First-principles data

- Li3CrN2 (Ibam): r2SCAN meta-GGA atomic volume 9.2 A^3/atom
- rhombohedral NaZn2GaSe4 (No. 166): r2SCAN+rVV10 magnetization M 0.00 Bohr magnetons per atom
- PrRu3Si2 (P6/mmm): DFT (PBE) modulus of elasticity in shear 67.2 GPa, Young's modulus of elasticity 179 GPa
- NaFeO2 (I-4m2): r2SCAN+U largest site-resolved magnetic moment 3.68 μB, magnetization 0.00 T, min(E_non-FM) − EFM -305 meV per magnetic atom [experiment: NaFeO2 (R-3m): saturation moment per atom 1.25 μB (in a saturating field, pulsed-field magnetization to 25 T); NaFeO2 (β, Pna21): ordered moment 4.2 μB (for Fe, 290 K)]
- tetragonal NbVC2 (No. 141), NSP calculation: r2SCAN meta-GGA density 6.84 g cm⁻³, cohesive energy 7.10 eV atom⁻¹, total DOS at the Fermi energy 0.502 per eV per atom
- cubic Ca3AsN: AFQMC on cohesion (with the RPA's size correction) atomisation energy per atom calculated with AFQMC 3.82 eV atom⁻¹, fraction of the cohesive energy due to electron correlation 43 %
- orthorhombic Tl4HgTe3 (No. 45): r2SCAN+rVV10 density 8.94 g cm⁻³, cohesive energy 2.50 eV atom⁻¹
- tetragonal KTi4O8 (No. 87): DFT (PBE) magnetization M 0.08 Bohr magnetons per atom